First-principles data

At the HSE06 hybrid DFT level, Ti2AlSi in P4/mmm shows a formation energy of -0.55 eV/atom.
At the PET-MAD-S 1.6 (machine-learned potential) level, Mo2CSi in Pmm2, No. 25 shows a lowest optical phonon at the zone centre (negative if imaginary) of 134.8 cm⁻¹.
At the optB88-vdW level, TaSi2 in Fddd (+2.25% shear strain between [100] and [001]) shows a theoretical band gap of 0.00 eV. As measured, unstrained TaSi2 (P6422) has a band gap of 0 eV (a metal, no gap).
According to r2SCAN meta-GGA, intermetallic TaV2W2Mo in Amm2, No. 38 has a density of states within about 0.2 eV of the Fermi level of 0.832 states/eV per atom, a Drude plasma energy (mean over directions) of 6.538 eV and a resistivity times mean free path, ρλ (mean over directions) of 6.900 10⁻¹⁶ Ω m².
According to r²SCAN50, SrZrSi2O7 in C2, No. 5 (lattice parameters set to SrZrGe2O7 values) has a theoretical smallest direct gap of 9.715 eV.
According to HSE06 hybrid DFT, Na3Ta2NbO9 in Cmmm has a volume of 12.2 Å³/atom.
At the DFT (PBEsol) level, MgY2GeN4 in I-42m, No. 121 shows an elastic Debye temperature of 351.4 K.
At the SevenNet-l3i5 (machine-learned potential) level, intermetallic SrCu2 in Fd-3m, No. 227 shows a shear modulus (Hill average) of 23.61 GPa, a Young's modulus (Hill average) of 62.24 GPa, an elastic constant C11 of 85.02 GPa, an elastic constant C12 of 42.96 GPa, an elastic constant C44 of 25.51 GPa and a Poisson's ratio (Hill average) of 0.318.
At the DFT (PBEsol) level, Cu2MgGeTe4 in I-42m, No. 121 shows a lowest optical phonon at the zone centre (negative if imaginary) of 42.35 cm⁻¹, a mean lattice thermal conductivity at 300 K of 5.315 W/(m K), a lattice thermal conductivity across the c axis at 300 K of 5.750 W/(m K), a lattice thermal conductivity along the c axis at 300 K of 4.444 W/(m K) and a mean lattice thermal conductivity at 300 K with a single isotope of each element of 5.414 W/(m K).
According to r2SCAN meta-GGA, strontium silver sulfide (SrAg2S2) in P-3m1, No. 164 has a hole mass (harmonic mean over directions) of 0.440 m_e, a shear modulus (Hill average) of 25.62 GPa, a Young's modulus (Hill average) of 67.38 GPa, an elastic constant C11 of 99.51 GPa and an elastic constant C12 of 42.89 GPa.
According to HSE06 hybrid DFT, intermetallic BaZnGa in P-6m2, No. 187 has an elastic Debye temperature of 163.5 K.
At the DFT (PBEsol) level, MgSnO3 in C2/m (remark: without LO-TO splitting) shows a highest zone-center phonon frequency of 679 cm-1.
At the HSE06 hybrid DFT level, Cd2Zn2STe2Se in Pm, No. 6 shows a volume of 28.0 Å³/atom.
At the PET-OMat-S (machine-learned potential) level, Ga5NPAs3 in Cm, No. 8 shows a formation energy of -0.27 eV/atom.
According to HSE06 hybrid DFT, CrB-type ScSi in Cmcm has a volume of 18.0 Å³/atom.
At the r2SCAN meta-GGA level, HfTiAsP in P-6m2, No. 187 shows a phonon-limited resistivity at 300 K of 36.5 μΩ cm.
According to DFT (PBEsol), lithium gallium aluminum oxide (Li2GaAlO4) in I-4, No. 82 has an elastic constant C33 of 143.0 GPa, an elastic constant C44 of 83.59 GPa, a Poisson's ratio (Hill average) of 0.283, a longitudinal speed of sound in a polycrystal of 6.842 km/s, a transverse speed of sound in a polycrystal of 3.763 km/s and an elastic Debye temperature of 571.1 K.
According to DFT-LDA, La2AsTe in R-3m (-1% biaxial strain in the (11-20) plane) has a lowest optical phonon at the zone centre (negative if imaginary) of 105.4 cm⁻¹.
At the HSE06 hybrid DFT level, GaAlB2N4 in Cm (-2.4% biaxial strain in the (100) plane, other dimensions held) shows a theoretical band gap of 5.25 eV.
At the PET-OMat-S (machine-learned potential) level, zirconium nickel silicide (ZrNiSi2) in P4mm, No. 99 shows a volume of 15.2 Å³/atom.
At the HSE06 hybrid DFT level, intermetallic Nb3Rh in P4/mmm, No. 123 (remark: doubtful: it includes the strain energy of another functional's geometry) shows an energy relative to the Pm-3n structure of 99.75 meV/atom.
According to DFT (PBEsol), lutetium indium fluoride (LuInF4) in C2/c, No. 15 has a lowest optical phonon at the zone centre (negative if imaginary) of 35.50 cm⁻¹.
According to DFT-LDA, Ga4PAsSb2 in Pmm2, No. 25 (uniaxially strained by +1.5% along [010], zero transverse strain) has an energy relative to the unstrained cell of 1.799 meV/atom and a uniaxial stress, positive in tension of 1.690 GPa.
According to r2SCAN meta-GGA, rubidium scandium telluride (RbScTe2) in R-3m, No. 166 has a theoretical smallest direct gap of 1.668 eV.
At the PET-MAD-S 1.6 (machine-learned potential) level, InGaAlN3 in Cmc21 shows a volume of 12.3 Å³/atom.
At the DFT (PBEsol) level, potassium sodium indium bromide (KNaIn2Br4) in P2/m, No. 10 shows a volume of 32.8 Å³/atom.
According to r2SCAN meta-GGA, barium aluminum gallium oxide (BaAlGaO4) in P1, No. 1 has a mean electronic relative permittivity of 3.005 and a long-wavelength refractive index (mean over directions) of 1.734.
According to HSE06 hybrid DFT, intermetallic Y3Ir2Zn in P4/mmm, No. 123 (lattice parameters set to Y3Ir2Au values) (remark: doubtful) has a density of states within about 0.2 eV of the Fermi level of 0.223 states/eV per atom.
According to DFT (PBEsol), LiBeP in P4/nmm (-0.75% uniaxial strain along [001]) has a hole mass (harmonic mean over directions) of 0.353 m_e, an energy relative to the unstrained cell of 0.323 meV/atom and a uniaxial stress, positive in tension of -0.850 GPa.
According to HSE06 hybrid DFT, Rb2Au2SeS in Amm2, No. 38 has a volume of 33.1 Å³/atom.
At the DFT (PBEsol) level, rhodium germanide (Rh3Ge2) in P-3m1, No. 164 shows a density of states within about 0.2 eV of the Fermi level of 0.275 states/eV per atom, a shear modulus (Hill average) of 73.76 GPa, a Young's modulus (Hill average) of 197.2 GPa, an elastic constant C11 of 313.6 GPa, an elastic constant C12 of 154.9 GPa and an elastic constant C13 of 159.9 GPa.
At the HSE06 hybrid DFT level, CdGaSbTe in R3m, No. 160 shows a theoretical smallest direct gap of 0.723 eV.